Calculated properties

Au2MgSn (space group Pm) | SevenNet-l3i5 (machine-learned potential) (remark: doubtful) | lowest optical phonon at the zone centre (negative if imaginary): 34.43 cm⁻¹
AlIn3N4 (space group R3m) | hybrid DFT (HSE06) | calculated band gap: 1.12 eV
AuInTi (space group F-43m) | PET-OMAD-S (machine-learned potential) (remark: without LO-TO splitting) | highest zone-center phonon frequency: 201 cm⁻¹
Al5As2P3 (space group R3m) | PET-OMat-S (machine-learned potential) | elastic constant C44: 38.43 GPa | Poisson's ratio (Hill average): 0.258 | Vickers hardness (empirical estimate): 6.584 GPa | longitudinal speed of sound in a polycrystal: 6.828 km/s | transverse speed of sound in a polycrystal: 3.902 km/s | elastic Debye temperature: 461.4 K
MoRh2Zn (space group P4/mmm) | DFT-PBEsol | resistivity times mean free path, ρλ (mean over directions): 7.522 10⁻¹⁶ Ω m² | resistivity times mean free path, ρλ (in the basal plane): 7.178 10⁻¹⁶ Ω m² | resistivity times mean free path, ρλ (along c): 8.318 10⁻¹⁶ Ω m² | Poisson's ratio (Hill average): 0.288 | longitudinal speed of sound in a polycrystal: 5.954 km/s | transverse speed of sound in a polycrystal: 3.250 km/s
Cs2H2SSe (space group Pm) | GW (G₀W₀@r2SCAN) | calculated band gap: 5.24 eV
GeHf2O8Sn (space group Cmmm) | DFT-PBEsol | hole mass (harmonic mean over directions): 1.721 m_e | shear modulus (Hill average): 106.1 GPa | Young's modulus (Hill average): 273.7 GPa | Poisson's ratio (Hill average): 0.290 | longitudinal speed of sound in a polycrystal: 6.661 km/s
Ag2Na3H5 (space group C2/m) | DFT (r2SCAN) | formation energy: 0.11 eV per atom
Cs2HRbTe (space group P4/mmm) | DFT-PBEsol (remark: doubtful) | hole mass (harmonic mean over directions): 0.575 m_e
InMgPt2 (space group I4/mmm) | SCAN+rVV10 | formation energy: -0.82 eV per atom
wurtzite cadmium selenide, -0.75% uniaxial strain along [11-20] | DFT (r2SCAN) | calculated band gap: 1.08 eV [experimental value: unstrained CdSe (P63mc): band gap 1.7 eV (300 K)]
AlInP2 (space group Pmn21) | hybrid DFT (HSE06) | calculated band gap: 2.28 eV [experimental value: Al0.5In0.5P (alloy, F-43m): smallest direct gap 2.61 eV (film, 6e+17 carriers per cm³, p-type cladding layer in laser structure, photoreflectance)]
InPt2W (space group P4/mmm) | DFT-PBEsol (remark: without LO-TO splitting) | highest zone-center phonon frequency: 162 cm⁻¹
Au2CdHfSe2Te2 (space group Fmm2) | BEEF-vdW (remark: without LO-TO splitting) | highest zone-center phonon frequency: 210 cm⁻¹
Cu3Ga2Ni (space group P-3m1) | MS2 | calculated band gap: 0.00 eV
KS2Y (space group R-3m), +1% biaxial strain in the (11-20) plane | DFT (r2SCAN) | volume: 26.3 Å³ per atom [experimental value: unstrained KS2Y (R-3m): volume 25.54 Å³/atom (293 K, diffraction)]
AlCHf2 (space group C2/m) | r2SCAN+SOC | volume: 16.5 Å³ per atom
YSc3Ga2N6 (space group P2/m) | hybrid DFT (HSE06) | formation energy: -1.26 eV per atom
AlC2Ta (space group P4/mmm) | DFT-PBEsol | bulk modulus: 272 GPa
LuPdP (space group Amm2) | SevenNet-0 (machine-learned potential) | highest zone-centre vibration of the computed cell: 317.8 cm⁻¹
CaSnZn (space group C2/m) | N12 | formation energy: -0.41 eV per atom
La5Ag (space group P4/mmm), +2% biaxial strain in the (110) plane | DFT-PBEsol (remark: without LO-TO splitting) | highest zone-center phonon frequency: 102 cm⁻¹
Mo3Sn2V3 (space group R32) | MACE-MPA-0 (machine-learned potential) | lowest optical phonon at the zone centre (negative if imaginary): 66.92 cm⁻¹
SSb3Sc4 (space group Cmmm) | r2SCAN+SOC | volume: 23.5 Å³ per atom